According to HSE06 hybrid DFT, CaO₆PbTi₂ (space group Pmm2, #25) has a computed bandgap energy of 3.90 eV. At the r2SCAN meta-GGA level, the (112̄0) face of Mg₃P₂ (space group P3̄m1, #164) (d_slab = 10.3 Å) shows a computed bandgap energy of 1.31 eV. As measured, bulk Mg3P2 (Ia-3) has a band gap of 1.6 eV (approximate value). At the r2SCAN+rVV10 level, the (112̄0) face of CaClF (space group P6₃/mmc, #194) (d_slab = 5.9 Å) shows a computed bandgap energy of 5.63 eV. At the PBE0@PBE level, the (112̄0) face of BaMg₂P₂ (space group P3̄m1, #164) (d_slab = 13.2 Å) shows a computed bandgap energy of 2.77 eV. According to mBJ, As₃GaIn₅PSb₂ (space group Cm, #8) has a computed bandgap energy of 0.15 eV. At the optB88-vdW level, the (112̄0) face of MoN₂Ru (space group P6₃/mmc, #194) (d_slab = 4.3 Å) shows a computed bandgap energy of 0.00 eV. At the r2SCAN meta-GGA level, O₄TiZr (space group P2₁/m, #11) shows a computed bandgap energy of 3.92 eV. As measured, O4TiZr (alloy, Pbcn) has a band gap of 3.65 eV (diffuse reflectance at room temperature). At the HSE06@PBE level, Ba₂HfO₃S₃Zr (space group Cmmm, #65) shows a computed bandgap energy of 2.42 eV. At the r2SCAN meta-GGA level, a (001) film of CaCl2 (about 10 Å thick, with Ba for the outermost Ca) shows a computed bandgap energy of 4.92 eV. According to RPBE, the (010) face of GeO₄Sn (space group Cmmm, #65) (d_slab = 13.1 Å) has a computed bandgap energy of 1.05 eV. According to vdW-DF-cx, a two-dimensional crystal of HfTe₄V (space group P2/m, #10) (1-layer) has a computed bandgap energy of 0.00 eV. At the PW91 level, the (112̄0) face of CdGeN₂ (space group P3m1, #156) (d_slab = 9.8 Å) (remark: doubtful: the gap is so narrow that the bands may be crossed or inverted) shows a computed bandgap energy of 0.12 eV. At the GGA-PBEsol level, Ag₄Au₃In₅ (space group Cm, #8) shows a computed bandgap energy of 0.00 eV. According to GGA-PBE, the (001) face of TiW₂ (space group Fmmm, #69) (d_slab = 13.3 Å) has a computed bandgap energy of 0.00 eV. At the r2SCAN meta-GGA level, the (001) face of AlCu₃ (space group Pmmn, #59) (d_slab = 4.6 Å) shows a computed bandgap energy of 0.00 eV. According to HSE06 hybrid DFT, the (001) face of S₂Si (space group Pa3̄, #205) (d_slab = 5.7 Å) (remark: doubtful: the cells may differ in a second way, such as a distortion that only some of them made, so their differences needn't come from the stated change) has a computed bandgap energy of 1.93 eV.